Computed values

Compound & Symmetry & Case & Theory & Remark & Theoretical band gap [eV] & measured \\
\hline
GeS & - & sheet, uniaxial ΔL/L$_0$ = +2.4% along the in-plane direction orthogonal to a shortest lattice vector & HSEsol & - & 1.80 & - \\
W$_2$MoTe$_2$SSe$_3$ & - & sheet & HSE06@PBE & - & 1.88 & - \\
HfSSe & - & sheet & DFT-HSE06 & - & 1.36 & - \\
rutile GeO2 & P42/mnm & - & GLLB-SC & - & 2.95 & band gap 4.68 eV (rutile, 10 K, optical absorption) \\
ordered Sn$_{0.5}$Si$_{0.5}$O$_2$ & Cmmm & (001) biaxial strain, ε$_∥$ = +1.5%, ε$_⊥$ = 0 & DFT-HSE06 & - & 3.31 & - \\
SnHgSeTe & Pmm2 & under uniaxial strain of +1.5% in the [010] direction & LDA (VWN) & - & 0.00 & - \\
BiScO$_3$ & P4mm & at 12 gigapascals & DFT (LDA) & - & 1.10 & - \\
TiWO$_5$ & Pmm2 & under uniaxial strain of +1.6% in the [010] direction & DFT-PBE & - & 0.31 & - \\
K3Sb2Cl9 & P321 & -1.5% biaxial strain in the (0001) plane & optB88-vdW & - & 2.39 & - \\
ordered Si$_{0.375}$Ge$_{0.625}$ & P$\bar{4}$3m & biaxial ε$_∥$ = -1%, (001) plane & GFN1-xTB (tight binding) & - & 0.22 & - \\
anatase HfO$_2$ & - & biaxial ε$_∥$ = -1%, (001) plane & DFT (LDA) & - & 4.56 & unstrained HfO2 (phase not stated): band gap 5.68 eV \\
Al$_2$O$_3$ & R3m & under uniaxial strain of +1.5% in the [11$\bar{2}$0] direction & HSE06@PBE & - & 5.69 & unstrained Al2O3 (phase not stated): band gap 8.7 eV \\
ZnSO$_4$ & F$\bar{4}$3m & at 4.5 gigapascals & HSE06@PBE & - & 6.89 & - \\
Y3Al5N8 & Cmm2 & - & DFT-PBE & - & 1.16 & - \\
LaLuAl$_2$O$_6$ & I$\bar{4}$2m & at 1.5 gigapascals & DFT-PBE & - & 3.88 & - \\
ordered Sn$_{0.75}$Ge$_{0.25}$O$_2$ & P2/m & - & DFT (LDA) & - & 0.29 & - \\
Sr$_3$ZrTiRuO$_9$ & P3m1 & - & DFT-HSE06 & doubtful: the run may have ended in a false, metastable or unconverged electronic or spin state & 0.00 & - \\
low-temperature monoclinic CsH$_2$PO$_4$ & - & - & HSE06@PBE & - & 6.86 & - \\
Fe3GaBi & R-3m & -1.6% biaxial strain in the (0001) plane & DFT-PBE & - & 0.00 & - \\
ordered Hf$_{0.5}$Zr$_{0.5}$O$_2$ & P$\bar{3}$m1 & +6.75% [1$\bar{1}$00]/[11$\bar{2}$0] shear strain & DFT-PBE & - & 3.97 & - \\
Sb3BiSe2Te4 & - & sheet & HSE06@PBE & - & 1.04 & - \\
SiPbN$_2$F$_2$ & Cmmm & - & r2SCAN+D3(BJ) & - & 0.00 & - \\
GeSi$_2$N$_4$ & P2$_1$/m & at 10 gigapascals & HSE06@PBE & - & 5.62 & - \\
SnHg$_2$SeTe$_2$ & P$\bar{3}$m1 & - & DFT-PBEsol & - & 0.00 & - \\